Ba₂MgS₃ (P3̄m1, trigonal), lattice parameters set to Sr₂MgS₃ values by DFT-HSE06 => mean distance to the nearest neighbour 2.832 Å, mean distance from the Ba site to its 6 nearest neighbours 3.006 Å
Zr2N2Se (P63/mmc), at 8 GPa by DFT-HSE06 => theoretical smallest direct gap 2.526 eV
α-quartz SiO₂, under biaxial strain of +2% in the (0001) plane by DFT-r2SCAN => lattice constant a 5.018 Å, lattice constant c 5.395 Å, density 2.544 g/cm³, mean distance to the nearest neighbour 1.614 Å, shortest distance from O to its first shell of neighbours 1.614 Å, longest distance from O to its first shell of neighbours 1.616 Å; vs experimental value: unstrained SiO2 (quartz, P3121): a = 4.913, c = 5.405 Å (298 K); unstrained SiO2 (β-quartz (low-temperature, trigonal), P3121): density = 2.65 g/cm³ (298 K)
chalcopyrite CdSnP₂ (I4̄2d, tetragonal) by DFT-r2SCAN => energy of formation -0.2 eV/atom; vs experimental value: formation enthalpy = -89.8 kJ/mol
ordered RbNaSe₀.₅Te₀.₅ (P4mm, tetragonal), lattice parameters set to K₂Na₂SeTe values by RS-DDH => theoretical band gap 3.7 eV
BiTeF (P6₃mc, hexagonal), +2% equibiaxial strain in (0001), other strain components zero by DFT-r2SCAN (remark: without LO-TO splitting) => top optical phonon 204 cm-1
Li₃Cl₂At (Imm2, orthorhombic), under biaxial strain of -2.4% in the (001) plane by DFT-r2SCAN => volume 25 Å³/atom
CaGa₂O₄ (Fd3̄m, cubic) by DFT-r2SCAN => volume 12 Å³/atom; vs experimental value: CaGa2O4 (P21/c): volume = 13.29 Å³/atom (diffraction)
PtRhAl₂ (I4̄m2, tetragonal) by DFT-r2SCAN => density 10.38 g/cm³, mean distance to the nearest neighbour 2.562 Å, lattice constant a 3.623 Å, lattice constant c 8.580 Å, mean distance from the Rh site to its 12 nearest neighbours 2.725 Å
AlSn3Cu2 (Fmm2), -3.6% uniaxial strain along [010], other dimensions held by PBEsol+D3 => density of states within about 0.2 eV of the Fermi level 0.351 states/eV per atom
YRu2GeAs (I4mm) by HSE03 => lowest optical phonon at the zone centre (negative if imaginary) 124.8 cm⁻¹
SnZnSeTe (Pm, monoclinic) by SevenNet-l3i5 (machine-learned potential) => lowest optical phonon at the zone centre (negative if imaginary) 34.95 cm⁻¹
HfC₂ (P6/mmm, hexagonal) by RPA@r2SCAN => energy of formation 0.8 eV/atom
ordered CdSiP₀.₅Sb₀.₅As (C2, monoclinic) by DFT-HSE06 => theoretical smallest direct gap 1.282 eV
HfVN₂ (P6̄, hexagonal) by DFT (LDA) (remark: doubtful: it includes the strain energy of another functional's geometry) => energy of formation -1.8 eV/atom
SiBr₂Cl (C2/m, monoclinic), external pressure of 2 GPa by DFT (LDA) (remark: without LO-TO splitting) => top optical phonon 598 cm-1
HfIr3 (Pm-3m) by DFT-PBEsol => lowest optical phonon at the zone centre (negative if imaginary) 134.3 cm⁻¹
ordered Cs₀.₅Li₀.₅AgTe (P3̄m1, trigonal) by DFT (LDA) => theoretical band gap 0.5 eV
SrMo₂Si₂C (P4/mmm, tetragonal) by PET-OMAD-S (machine-learned potential) => bulk modulus 141 GPa
ordered Cs₀.₅Rb₀.₅H (R3m, rhombohedral) by DFT-HSE06 => mean electron mass 0.45 m_e
YSc₂In₂N₅ (I4/mmm, tetragonal) by DFT-PBEsol => hole mass (harmonic mean over directions) 0.316 m_e, shear modulus (Hill average) 119.5 GPa, Young's modulus (Hill average) 294.6 GPa, elastic constant C11 358.1 GPa, elastic constant C12 81.34 GPa
Mo₃SnS₇Te (P3m1, trigonal), under uniaxial strain of +0.5% in the [11̄00] direction by rVV10 => volume 21 Å³/atom
Nb₃Ru₆Mn₂Fe (Immm, orthorhombic) by DFT-HSE06 => spin polarisation near the Fermi level 47.96 %, largest spin moment on one atom 4.224 μB, energy of mixing from NbRu2Fe and NbRu2Mn in the Fm-3m structure -9.462 meV/atom
Pt₃Ni₂Ag (P4/mmm, tetragonal) by DFT-PBEsol => energy of formation 0.0 eV/atom